{"compound": "antifluorite Rb2Te", "space_group": "Fm-3m, cubic", "system": "-2% uniaxial deformation along [001]", "method": "PBEsol", "calculated band gap [eV]": 1.9, "measured": "unstrained Rb2Te (phase not stated): band gap = 3.3 eV"}
{"compound": "BAs", "space_group": "P-6m2", "method": "rev-vdW-DF2", "volume [Å³/atom]": 19, "measured": "BAs (F-43m): volume = 13.63 Å³/atom (diffraction)"}
{"compound": "w-BN", "space_group": "P63mc, hexagonal", "system": "7.5 GPa", "method": "PBEsol", "lattice constant a [Å]": 2.526, "lattice constant c [Å]": 4.179, "density [g/cm³]": 3.568, "mean distance to the nearest neighbour [Å]": 1.550, "shortest distance from B to its first shell of neighbours [Å]": 1.550, "longest distance from B to its first shell of neighbours [Å]": 1.564, "measured": "BN (w-BN, P63mc) at ambient pressure: a = 2.55, c = 4.213 Å (298 K, X-ray structural analysis); BN (wurtzite, P63mc) at ambient pressure: density = 3.48 g/cm³ (300 K)"}
{"compound": "Ti2MoRu", "space_group": "P4/mmm, tetragonal", "method": "PBEsol+SOC", "density of states within about 0.2 eV of the Fermi level [states/eV per atom]": 0.783, "mean Fermi velocity [10⁵ m/s]": 4.850}
{"compound": "TiLi2Al", "space_group": "Fm-3m, cubic", "method": "r²SCAN", "resistivity at 300 K [μΩ cm]": 54}
{"compound": "AlBAs2", "space_group": "R3m", "system": "+0.8% biaxial strain in the (0001) plane", "method": "PBEsol+D3(BJ)", "energy relative to the unstrained cell [meV/atom]": 1.220, "mean in-plane stress, positive in tension [GPa]": 1.501}
{"compound": "alpha-Zr", "method": "MEAM (force field)", "volume [Å³/atom]": 23, "measured": "volume = 23.28 Å³/atom (diffraction)"}
{"compound": "W2CoNi", "space_group": "Pmmm, orthorhombic", "method": "SevenNet-0 (machine-learned potential)", "formation energy [eV/atom]": 0.0}